Task: estimate the HSE06@PBE result for Na2 Nb1 O6 Ta1 [No. 146] (-1.5% equibiaxial strain in (0001)).
Answer: calculated direct band gap 4.714 eV

Task: estimate the DFT-PBE result for RuCoAl [I4mm].
Answer: formation enthalpy -0.28 eV atom⁻¹

Task: estimate the PBE+U result for Al1 Li1 Mn1 O4 [No. 62].
Answer: formation enthalpy -2.55 eV atom⁻¹

Q: What does DFT-r2SCAN give for a freestanding sheet of S1 Se1 W1 (remark: doubtful)?
A: The E_vac − E_CBM is 3.50 eV.

Q: What does DFT (LDA) give for a sheet of Hf2TeSeS2 (+0.5% biaxial strain in its plane) (remark: doubtful)?
A: The valence band maximum below the vacuum level is 5.78 eV.

Task: estimate the rVV10 result for I6 Pb2 Sn1 [No. 164].
Answer: directional harmonic mean hole mass ⟨1/mh*⟩⁻¹ 0.670 m_0, shear modulus (VRH average) 8.02 GPa, Young's modulus (Voigt–Reuss–Hill average) 20.86 GPa, elastic constant C11 30.65 GPa and elastic constant C12 10.83 GPa

Task: estimate the MACE-MPA-0 (machine-learned potential) result for O6 Ru1 Sr2 Zr1 [No. 25].
Answer: V/N 13.8 Å3/atom

Q: What does DFT-r2SCAN give for ordered Al₀.₇₅In₀.₂₅As [No. 215] ([110] axis strained uniaxially by +0.5%)?
A: The energy relative to the unstrained structure is 0.200 meV/atom and the axial stress under uniaxial loading (tensile positive) is 0.532 GPa.

Task: estimate the DFT (LDA) result for pyrite-type MgTe2 [Pa-3] (+1.5% biaxial strain in the (111) plane).
Answer: softest optical mode frequency at q = 0 (negative if unstable) 52.11 cm-1

Task: estimate the AM05 result for La1 O6 Sr2 Ta1 [No. 148] (remark: doubtful: it includes the strain energy of another functional's geometry).
Answer: formation enthalpy -3.06 eV atom⁻¹

Task: estimate the DFT-PBEsol result for ordered Cd₀.₇₅Zn₀.₂₅S [No. 6] (-1% equibiaxial strain in (001)).
Answer: average electron effective mass 0.13 m_0

Task: estimate the DFT-PBEsol result for CuCoOSe [R3m].
Answer: calculated direct band gap 0.505 eV

Task: estimate the DFT-PBE result for sodium oxide [No. 224].
Answer: density 1.589 g/cm³, nearest-neighbor distance averaged over all atoms 2.191 Å, cell parameter a 5.059 Å and average distance from the Na site to its 2 nearest neighbors 2.191 Å
In experiments on Na2O (fluorite, Fm-3m), the density is 2.39 g/cm³ (X-ray).

Q: What does MACE-MPA-0 (machine-learned potential) give for PdH [Fm-3m] (-0.8% biaxial strain in the (001) plane)?
A: The energy relative to the unstrained structure is 0.227 meV/atom and the average of the two in-plane principal stresses (tension taken as positive) is -0.525 GPa.

Q: What does MACE-MPA-0 (machine-learned potential) give for SnGe7Pb4 [Cm] (remark: without LO-TO splitting)?
A: The highest Γ-point phonon frequency is 213 cm-1.

Q: What does SevenNet-l3i5 (machine-learned potential) give for ordered Sn₀.₂Si₀.₈C [No. 82]?
A: The shear modulus (VRH average) is 123.0 GPa, the Young's modulus (Voigt–Reuss–Hill average) is 303.6 GPa, the elastic constant C11 is 321.5 GPa, the elastic constant C12 is 104.6 GPa, the elastic constant C13 is 143.0 GPa and the elastic constant C33 is 287.4 GPa.

Task: estimate the DFT (LDA) result for Co1 Ge1 Ni1 Si1 [No. 26] ([100] axis strained uniaxially by +1.5%).
Answer: mean density of states in a window of roughly ±0.2 eV centred on EF 0.352 states/eV per atom

Q: What does DFT-PBEsol give for Ga3AlN4 [Amm2] (+1% uniaxial strain along [010])?
A: The calculated direct band gap is 2.152 eV.
In the lab, Ga3AlN4 (alloy, P63mc) shows a band gap of 3.95 eV (film, 106 nm, 300 K, spectroscopic ellipsometry).

Q: What does PET-OMat-S (machine-learned potential) give for γ-Fe2SiO4 [Fd-3m]?
A: The V/N is 10.3 Å3/atom.
Experimentally, Fe2SiO4 (Fd-3m) has a volume of 9.98 Å³/atom (296 K, diffraction).

Task: estimate the DFT (LDA) result for anti-Ruddlesden-Popper Ca₄P₂O (+0.75% equibiaxial strain in (110)).
Answer: softest optical mode frequency at q = 0 (negative if unstable) 100.9 cm-1

Task: estimate the DFT-PBE result for Al1 Ga2 P2 Sb1 [No. 156].
Answer: elastic constant C44 34.64 GPa, isotropic Poisson ratio (VRH) 0.253, estimated Vickers hardness (empirical correlation) 5.712 GPa, aggregate compressional wave velocity VP 5.293 km s⁻¹, isotropic aggregate VS 3.042 km s⁻¹ and Debye temperature (elastic) 350.2 K

Q: What does PET-OMat-S (machine-learned potential) give for TiNbCo4Al2 [P4/mmm]?
A: The elastic constant C44 is 110.0 GPa.

Q: What does rev-vdW-DF2 give for SnCdO2 [Pm] (at 1.5 GPa)?
A: The V/N is 14.7 Å3/atom.

Q: What does PET-OMAD-S (machine-learned potential) give for B2 rhodium aluminide [No. 221] (12 GPa) (remark: without LO-TO splitting)?
A: The highest Γ-point phonon frequency is 319 cm-1.

Task: estimate the DFT-PBEsol result for GeSn3O8 [Pmmm].
Answer: density 7.340 g/cm³, nearest-neighbor distance averaged over all atoms 2.086 Å, cell parameter a 3.717 Å, lattice parameter b 5.012 Å, unit-cell edge length c 6.762 Å and average distance from the Ge site to its 8 nearest neighbors 2.117 Å

Q: What does DFT-PBE give for Co1 Pd3 Se2 Te2 [No. 156] (-1.2% equibiaxial strain in (0001))?
A: The mean density of states in a window of roughly ±0.2 eV centred on EF is 0.708 states/eV per atom, the energy relative to the unstrained structure is 2.045 meV/atom and the average of the two in-plane principal stresses (tension taken as positive) is -1.432 GPa.

Task: estimate the DFT (LDA) result for Al1 In2 N4 Sc1 [No. 6] (+2% equibiaxial strain in (100)).
Answer: calculated energy band gap 1.13 eV

Q: What does DFT (LDA) give for VSiC2 [P63mc]?
A: The mean density of states in a window of roughly ±0.2 eV centred on EF is 0.541 states/eV per atom.

Q: What does DFT-r2SCAN give for CaPbHf2O6 [Amm2]?
A: The V/N is 13.5 Å3/atom.

Task: estimate the DFT-PBEsol result for As1 Ga6 P2 Sb3 [No. 156] (+1.5% shear, axes [0001] and [112̄0]).
Answer: energy relative to the unstrained structure 0.558 meV/atom and τ 0.489 GPa

Task: estimate the PET-OMat-S (machine-learned potential) result for Co1 Mo1 Rh1 Ta1 [No. 47] (7.5 GPa).
Answer: V/N 14.0 Å3/atom

Task: estimate the PBE+D3 result for cuprous oxide [No. 224] ([111] axis strained uniaxially by +3%).
Answer: V/N 13.2 Å3/atom
As measured, unstrained Cu2O (Pn-3m) has a volume of 12.96 Å³/atom (diffraction).